DFT results

We ran r²SCAN on W$_2$CSi [R$\bar{3}$m] (at 3 GPa) and found that its density of electronic states g(E) within roughly 0.2 eV on either side of the Fermi level is 0.498 states/eV per atom and its average Fermi velocity is 5.327 10⁵ m/s. We ran PBE on HfZrTa$_2$S$_8$ [P2/m] (-1% [010] uniaxial strain) and found that its density of electronic states g(E) within roughly 0.4 eV on either side of the Fermi level is 0.337 states/eV per atom. When Cd$_2$Zn$_3$S$_4$Se [R3m] is calculated with PBEsol, the CBM effective mass is 0.13 m₀. We ran PBEsol on Sn$_2$SeTe [R$\bar{3}$m] (remark: doubtful: it includes the strain energy of another functional's geometry) and found that its ΔH$_f$ is -0.40 eV per atom. We ran PBE on TaVN$_2$ [P3m1] and found that its volume is 12.0 Å^3/atom. We ran PBE on CoNiSi$_4$ [P4/mmm] (-1.6% [100] uniaxial strain) and found that its density of electronic states g(E) within roughly 0.2 eV on either side of the Fermi level is 0.180 states/eV per atom. When monoclinic ZrO$_2$ [P2$_1$/c] (+1.5% (001) biaxial strain) is calculated with LDA, the volume is 11.5 Å^3/atom. Measurements on unstrained ZrO2 (P21/c) find a volume of 11.70 Å³/atom (diffraction). When LiTaO$_3$ [Pnma] is calculated with RPBE, the calculated band-gap energy is 2.57 eV. When LiTaO3 (R3c) is measured, the band gap is 4.7 eV. We ran PBE on MgGaAlO$_4$ [Imma] (-2% (001) biaxial strain) and found that its CBM effective mass is 0.33 m₀. We ran PET-OMat-S (machine-learned potential) on Fe$_2$CoMn [R3m] and found that its arithmetic mean of the Voigt and Reuss shear moduli is 109.2 GPa, its E$_{VRH}$ is 251.2 GPa, its C$_{11}$ is 309.2 GPa, its C$_{12}$ is 39.07 GPa, its C$_{13}$ is -3.47 GPa and its C$_{33}$ is 396.9 GPa. When PbGe$_3$O$_8$ [Cmmm] is calculated with PBE, the K$_0$ is 168 GPa. We ran MACE-MPA-0 (machine-learned potential) on LiBaP [P$\bar{6}$2m] and found that its arithmetic mean of the Voigt and Reuss shear moduli is 11.21 GPa, its E$_{VRH}$ is 30.61 GPa, its C$_{11}$ is 43.29 GPa, its C$_{12}$ is 37.88 GPa, its C$_{13}$ is 26.19 GPa and its C$_{33}$ is 77.89 GPa. We ran PBE on Zr2SiN4 [Imma] and found that its hole effective mass m$_h$* harmonically averaged over directions is 0.579 m₀. We ran SevenNet-l3i5 (machine-learned potential) on In$_3$AlO$_6$ [R3] and found that its volume is 12.0 Å^3/atom. When LaYGa$_2$O$_6$ [P4/mmm] (at 9 GPa) is calculated with PBEsol, the a-axis lattice constant is 3.777 Å, the length of lattice vector c is 7.547 Å, the density is 7.146 g/cc, the mean nearest-neighbour (NN) spacing is 2.036 Å, the shortest O–neighbor distance in the first coordination shell is 1.864 Å and the longest O bond length in the first coordination shell is 1.909 Å. When InAlP$_2$ [P$\bar{4}$m2] is calculated with GW (G0W0 from PBE), the calculated band-gap energy is 2.22 eV. Experiment gives In0.5Al0.5P (zincblende random alloy, F-43m) a smallest direct gap of 2.6 eV (film, low-temperature optical absorption). When CuZnO2 [P3m1] is calculated with MACE-MPA-0 (machine-learned potential), the C$_{44}$ is 20.65 GPa. When cinnabar HgTe is calculated with r²SCAN, the density is 8.323 g/cc, the mean nearest-neighbour (NN) spacing is 2.716 Å, the length of lattice vector c is 10.39 Å and the smallest separation between any mercury atom and another atom is 2.716 Å. In experiments on HgTe (coloradoite, F-43m), the density is 8.07 g/cm³ (natural mineral, specific gravity). We ran PBE+U on Mn$_2$CoSb$_2$O$_8$ [P2$_1$/c] and found that its ΔH$_f$ is -1.73 eV per atom. When rock-salt MgSe [Fm$\bar{3}$m] is calculated with GW (G0W0 from PBE), the calculated band-gap energy is 2.97 eV. When MgSe (zincblende, F-43m) is measured, the band gap is 4.0 eV. When simple cubic Sn is calculated with LDA, the volume is 27.0 Å^3/atom. When Sn (I41/amd) is measured, the volume is 27.06 Å³/atom (298 K, diffraction). When FeVAs2 [Pmn21] is calculated with MACE-MPA-0 (machine-learned potential), the ΔH$_f$ is -0.32 eV per atom. We ran LDA on HfO$_2$ [P$\bar{3}$m1] (shear strain of +5.4% between the [11$\bar{2}$0] and [0001] directions) and found that its energy difference ΔE with respect to the unstrained lattice is 0.224 meV/atom and its σ$_{shear}$ is 0.100 GPa. We ran r²SCAN on a two-dimensional (2D) nanosheet of Al$_2$SeS and found that its ΔH$_f$ is -0.91 eV per atom.